We ran DFT-PBE on Mg2SnSiN4 [C2] and found that its unit-cell parameter a is 10.14 angstrom, its b-axis lattice constant is 4.743 angstrom, its c lattice constant is 9.368 angstrom, its D_calc is 4.189 g/cm³, its average nearest-neighbor distance is 1.907 angstrom and its interaxial angle β in the conventional cell is 117.8 degrees. When rhombohedral Ir4Cd [R-3m] (biaxially strained by +1.5% in the (0001) plane, cell otherwise fixed) is calculated with PET-OMat-S (machine-learned potential), the energy relative to the unstrained structure is 12.87 meV atom⁻¹ and the mean in-plane stress σ∥ (positive = tensile) is 8.479 GPa. When anosovite-type Ta3N5 is calculated with HSE06@PBE, the calculated minimum vertical band gap is 2.625 eV. We ran DFT-PBE on ScTiCN [R3m] and found that its average DOS within approximately ±0.2 eV of the Fermi level is 0.111 states/eV per atom. When hexagonal ZrCo3B2 [P6/mmm] (-1% uniaxial deformation along [11-20]) is calculated with DFT-r2SCAN, the average DOS within approximately ±0.2 eV of the Fermi level is 0.477 states/eV per atom, the energy relative to the unstrained structure is 1.002 meV atom⁻¹ and the uniaxial stress (+ tensile, − compressive) is -3.424 GPa. We ran r2SCAN+rVV10 on orthorhombic CdInGaTe4 [P222] and found that its calculated minimum vertical band gap is 0.974 eV. We ran PET-MAD-S 1.6 (machine-learned potential) on trigonal SbBP2 [P3m1] and found that its atomic volume is 19.5 Å³ per atom. We ran PET-OMat-S (machine-learned potential) on CdZnS2 [R3m] and found that its atomic volume is 23.1 Å³ per atom. We ran DFT-PBEsol on Ta3SiC4 [P-43m] and found that its D_calc is 9.888 g/cm³, its average nearest-neighbor distance is 1.975 angstrom, its unit-cell parameter a is 4.702 angstrom and its average distance from the Ta site to its 4 nearest neighbors is 2.081 angstrom. We ran DFT-HSE06 on hexagonal Li8SiO6 [P63cm] and found that its calculated band gap Eg is 6.73 eV. When trigonal CdZn3O4 [P3m1] is calculated with PBE+D3, the calculated band gap Eg is 0.28 eV. Experiment gives CdZn3O4 (alloy, P63mc) a band gap of 2.46 eV (film, near-band-edge luminescence). We ran DFT-PBEsol on a 2D slab of ZnI2 and found that its lowest zone-centre optic mode frequency (negative when imaginary) is 44.61 cm⁻¹. We ran PET-OMat-S (machine-learned potential) on cubic Ge3As4 [P-43m] and found that its longitudinal wave velocity of the polycrystalline aggregate is 3.946 km s⁻¹, its speed of sound (shear waves, polycrystal) is 2.354 km s⁻¹ and its Debye characteristic temperature from elastic data is 268.2 K. When monoclinic PtNiSi [Pm] is calculated with DFT-r2SCAN, the calculated band gap Eg is 0.00 eV. Experiment gives PtNiSi (P-62m) a band gap of 0 eV (metallic, no gap). When rhombohedral BaTiO3 is calculated with DFT-r2SCAN, the atomic volume is 13.0 Å³ per atom. In the lab, it shows a volume of 12.84 Å³/atom (diffraction). We ran PBE+rVV10L on FeGa4 [Im-3m] (remark: doubtful) and found that its compression modulus is 99 GPa. When antifluorite K2ReCl6 [Fm-3m] is calculated with DFT-r2SCAN (remark: doubtful), the electron band mass is 1.57 mₑ. When trigonal Sn3S5Se [P3m1] (+3% uniaxial deformation along [0001]) is calculated with PBE+D3(BJ), the electron band mass is 0.41 mₑ. We ran DFT-PBEsol on tetragonal Fe2PtNi [I4/mmm] and found that its ħω_p,c is 5.859 eV, its ⟨ρλ⟩ (orientational average) is 8.113 10⁻¹⁶ Ω m², its basal-plane resistivity scaling figure of merit (ρ0λ) is 7.839 10⁻¹⁶ Ω m² and its ρ0 × λ (∥ c) is 8.723 10⁻¹⁶ Ω m². We ran DFT-PBE on hexagonal DyMn6Ge6 [P6/mmm] and found that its atomic volume is 14.6 Å³ per atom. Experiment gives it a volume of 14.73 Å³/atom (diffraction). We ran DFT-r2SCAN on PdAu3Sn [P3m1] (-2.25% biaxial strain in the (0001) plane, other dimensions held) and found that its average nearest-neighbor distance is 2.698 angstrom, its min. Sn–1NN distance is 2.734 angstrom and its d_max from Sn to its first coordination shell is 3.230 angstrom. We ran DFT-PBE on monoclinic AlGaNP [Pc] and found that its unit-cell parameter a is 5.857 angstrom, its b-axis lattice constant is 7.048 angstrom, its c lattice constant is 6.086 angstrom, its D_calc is 3.746 g/cm³, its average nearest-neighbor distance is 2.059 angstrom and its interaxial angle β in the conventional cell is 90.03 degrees. When SiO2 [P6222] (+1.5% biaxial strain in the (0001) plane, other dimensions held) is calculated with non-SCC DFTB (tight binding) (remark: without LO-TO splitting), the highest-frequency Γ mode without LO–TO splitting is 1175 cm⁻¹. When unstrained SiO2 (P42/mnm) is measured, the highest zone-centre phonon is 966.2 cm⁻¹ (Raman). We ran DFT-PBEsol on orthorhombic Co2PdNi [Cmmm] and found that its total magnetic moment per atom is 1.13 Bohr magnetons per atom.